When aluminum indium gallium nitride (Al2InGa3N6) in P31m, No. 157 is calculated with DFT (PBEsol), the calculated band gap E_g is 2.07 eV. Measurements on bulk SiO2 (P42/mnm) find an optical gap of 8.75 eV (single crystal, 290 K, optical absorption threshold). When a (0 0 1)-oriented surface of low cristobalite (silicon dioxide) (5.3 Å thick) is calculated with HSE06@PBE, the calculated E_g^dir is 5.325 eV. We ran PBE+D3(BJ) on the ordered Na0.75Li0.25S(11-20) surface in P-6m2, No. 187 (4.3 Å thick) and found that its ionization potential (IP) is 3.87 eV. When a 2D sheet of W2MoS4Se2 in Cm, No. 8 (1 monolayer) is calculated with HSE06@PBE, the calculated E_g^dir is 2.325 eV.